First-principles data

Task: estimate the DFT (PBEsol) result for orthorhombic TiPtSi (space group Pnma).
Answer: lattice constant a 6.302 Å, lattice constant b 3.780 Å and lattice constant c 7.326 Å
Experimentally, TiPtSi (Pnma) has a = 6.336, b = 3.802, c = 7.337 Å (powder XRD, on the paper's own axes).

Q: What does PBE+D3(BJ) give for a zinc-on-cadmium substitution (Zn_{Cd}) in tetragonal CdTeMoO6 (space group P-42_1m) (site fraction 1/4)?
A: The lattice constant a is 5.266 Å, the lattice constant c is 9.030 Å, the mean distance from the doped site to its 4 nearest neighbours is 2.031 Å and the change in volume per atom is -1.704 %.

Task: estimate the DFT (PBEsol) result for cubic Be4TiV (space group F-43m).
Answer: lattice constant a 6.259 Å

Task: estimate the DFT (PBEsol) result for Ti substituting for Ta in ferroelectric LiTaO3 (space group R3c) (1 in 8).
Answer: lattice constant a 5.134 Å, lattice constant c 13.77 Å, mean distance from the doped site to its 6 nearest neighbours 1.969 Å and change in volume per atom -0.470 %

Task: estimate the DFT (PBEsol) result for trigonal WMoB (space group P3m1).
Answer: lattice constant a 3.059 Å and lattice constant c 4.694 Å

Task: estimate the DFT (PBEsol) result for ScAlN2 (space group C2/m).
Answer: lattice constant a 10.03 Å, lattice constant b 3.022 Å and lattice constant c 5.259 Å

Task: estimate the DFT (PBE) result for an antimony-on-germanium substitution (Sb_{Ge}) (next to 1 Mo, 5 Si and 4 W) in monoclinic W2MoGe2Si4 (space group Cm) (site fraction 1/6).
Answer: lattice constant a 12.73 Å, lattice constant b 3.287 Å, lattice constant c 8.075 Å, mean distance from the doped site to its 10 nearest neighbours 2.750 Å and change in volume per atom 2.112 %

Q: What does r²SCAN+rVV10 give for monoclinic W3MoSe4Te4 (space group Pm)?
A: The lattice constant a is 6.088 Å, the lattice constant b is 3.387 Å and the lattice constant c is 14.34 Å.

Task: estimate the DFT (PBEsol) result for monoclinic TiSiN2O (space group Cc).
Answer: lattice constant a 9.570 Å, lattice constant b 5.816 Å, lattice constant c 5.095 Å, density 2.810 g/cm³, mean distance to the nearest neighbour 1.717 Å and β of the conventional cell 90.14 °

Q: What does DFT (PBEsol) give for tetragonal FeCoNi (space group I4mm)?
A: The lattice constant a is 2.454 Å, the lattice constant c is 10.62 Å, the density is 9.009 g/cm³, the mean distance to the nearest neighbour is 2.449 Å and the shortest distance between two atoms is 2.447 Å.

Task: estimate the DFT (r2SCAN) result for a boron-on-carbon substitution (B_{C}) (site 1 of 3) in trigonal Nb4RuAlC2 (space group P-3m1) (with 8.33% boron).
Answer: lattice constant a 3.092 Å, lattice constant c 27.46 Å, mean distance from the doped site to its 6 nearest neighbours 2.224 Å and change in volume per atom 0.298 %

Task: estimate the DFT (PBE) result for orthorhombic IrNiGe2 (space group Pmn2_1).
Answer: lattice constant a 3.629 Å, lattice constant b 5.388 Å, lattice constant c 6.146 Å, density 10.95 g/cm³, mean distance to the nearest neighbour 2.430 Å and shortest distance between two atoms 2.430 Å

Q: What does DFT (PBEsol) give for an antimony-on-tellurium substitution (Sb_{Te}) in a sheet of Y2Te2Se (site fraction 1/14)?
A: The lattice constant a is 4.177 Å, the height between the outermost atoms is 6.997 Å, the mean distance from the doped site to its 3 nearest neighbours is 2.975 Å and the change in area per atom is -1.081 %.

Task: estimate the rVV10 result for monoclinic SnPbGe2S4 (space group Pm).
Answer: lattice constant a 4.389 Å, lattice constant b 3.938 Å, lattice constant c 11.19 Å, density 5.145 g/cm³, mean distance to the nearest neighbour 2.530 Å and mean distance from S to its nearest neighbour 2.473 Å

Q: What does PBE+D3(BJ) give for a tellurium-on-bromine substitution (Te_{Br}) (site 2 of 2) in monoclinic antimony tribromide (space group C2/m) (site fraction 1/24)?
A: The lattice constant a is 7.007 Å, the lattice constant b is 12.11 Å, the lattice constant c is 6.756 Å, the mean distance from the doped site to its 2 nearest neighbours is 2.949 Å and the change in volume per atom is -0.071 %.

Q: What does DFT (PBE) give for trigonal CdZnSeTe (space group P3m1)?
A: The lattice constant a is 4.350 Å, the lattice constant c is 7.255 Å, the density is 5.368 g/cm³, the mean distance to the nearest neighbour is 2.638 Å and the shortest distance between two atoms is 2.606 Å.

Task: estimate the DFT (PBE) result for a gallium-on-aluminum substitution (Ga_{Al}) in tetragonal VAl (space group P4/mmm) (with 25% gallium).
Answer: lattice constant a 2.668 Å, lattice constant c 4.016 Å, mean distance from the doped site to its 12 nearest neighbours 2.726 Å and change in volume per atom -0.441 %

Q: What does DFT (PBEsol) give for a tin-on-manganese substitution (Sn_{Mn}) (site 1 of 2) in hausmannite (trimanganese tetroxide) (site fraction 1/12)?
A: The lattice constant a is 5.743 Å, the lattice constant c is 9.442 Å, the mean distance from the doped site to its 4 nearest neighbours is 2.135 Å and the change in volume per atom is 3.432 %.

Q: What does DFT (PBE) give for Au substituting for Ni (site 2 of 5) in Fe3CoNi8 (space group Pmmm) (12.5% Au)?
A: The lattice constant a is 3.577 Å, the lattice constant b is 3.659 Å, the lattice constant c is 10.75 Å, the mean distance from the doped site to its 12 nearest neighbours is 2.611 Å and the change in volume per atom is 5.727 %.

Q: What does DFT (PBEsol) give for Ga3ScAl2N6 (space group P31m)?
A: The lattice constant a is 5.582 Å, the lattice constant c is 5.103 Å, the density is 4.729 g/cm³, the mean distance to the nearest neighbour is 1.927 Å and the shortest distance between two atoms is 1.880 Å.

Q: What does DFT (PBEsol) give for an oxygen-on-nitrogen substitution (O_{N}) (site 2 of 2) in rhombohedral La2Hf3CN4 (space group R-3m) (with 8.33% oxygen)?
A: The lattice constant a is 3.298 Å, the lattice constant c is 43.16 Å, the mean distance from the doped site to its 3 nearest neighbours is 2.292 Å and the change in volume per atom is -0.208 %.

Task: estimate the DFT (PBEsol) result for AlNbCSi (space group R3m).
Answer: lattice constant a 3.029 Å and lattice constant c 19.77 Å

Task: estimate the DFT (PBEsol) result for T′-lanthanum cuprate.
Answer: lattice constant a 3.962 Å, lattice constant c 12.49 Å, density 6.867 g/cm³, mean distance to the nearest neighbour 2.194 Å and shortest distance between two atoms 1.981 Å
Measurements on it find a = 3.778, c = 13.093 Å (tetragonal K2NiF4 type). Measurements on La2CuO4 (Cmce) find a density of 7.03 g/cm³ (single crystal, annealed in N2).

Q: What does DFT (PBEsol) give for tetragonal tantalum disilicide (space group I4/mmm)?
A: The lattice constant a is 3.256 Å, the lattice constant c is 8.150 Å, the density is 9.117 g/cm³, the mean distance to the nearest neighbour is 2.666 Å and the shortest distance between two atoms is 2.659 Å.
When TaSi2 (P6222) is measured, the density is 9.14 g/cm³ (given as specific gravity).